Computed values

In₃PAsSb [Imm2, #44], (100) plane strained biaxially by -0.75% / AM05 / volume: 29.6 Å³/atom
cubic barium metastannate [Pm3̄m, #221], uniaxial strain ε = -0.5% along [001] / GLLB-SC / mean electron effective mass: 0.23 m_e; vs expt.: BaSnO3 (Pm-3m): electron mass = 0.35 m_e (film, 9e+19 carriers per cm³, La-doped, heteroepitaxial on SrTiO3, IR spectroscopy)
indium(II) telluride (InTe) [P6₃/mmc, #194] / PBEsol+D3(BJ) / formation energy: -0.21 eV/atom; vs expt.: InTe (I4/mcm): formation enthalpy = -17.2 kcal/mol (298 K)
TiSiC₂ [P3m1, #156], uniaxial strain ε = +1% along [0001] / GGA-PBEsol / volume: 11.5 Å³/atom
Si₈C₃Ge₅ [Cm, #8], (001) plane strained biaxially by -1.2% / GGA-PBEsol (remark: doubtful) / energy relative to the unstrained cell: 3.028 meV/atom
barium nickel tetrafluoride (BaNiF₄) [Cmc2₁, #36] / PBE+U / lattice constant a: 4.180 Å / lattice constant b: 14.79 Å / lattice constant c: 5.876 Å; vs expt.: a = 4.14 Å (on the paper's own axes)
Zr₂GeO₆ [P3̄m1, #164] / SevenNet-l3i5+D3(BJ) (machine-learned potential) / bulk modulus: 239 GPa
Ga₂AlNAs₂ [I4̄m2, #119] / PET-OMAD-S (machine-learned potential) / formation energy: -0.21 eV/atom
Hg₅Se₂Te₃ [C2, #5], (001) plane strained biaxially by +3% / Stillinger-Weber (force field) / volume: 32.1 Å³/atom
pyrite-type platinum dibismuthide [Pa3̄, #205] / GGA-PBEsol / lattice constant a: 6.723 Å / density: 13.40 g/cm³ / mean distance to the nearest neighbour: 2.777 Å; vs expt.: a = 6.68 Å (pyrite type), density = 13.526 g/cm³ (pyrite, 298 K)
Ba₂TiMoO₆ [Fm3̄m, #225] / LDA (remark: doubtful: it includes the strain energy of another functional's geometry) / formation energy: -3.12 eV/atom
CoPtCu [P3m1], +1.5% biaxial strain in the (0001) plane / EAM (force field) / energy relative to the unstrained cell: 5.202 meV/atom / mean in-plane stress, positive in tension: 4.360 GPa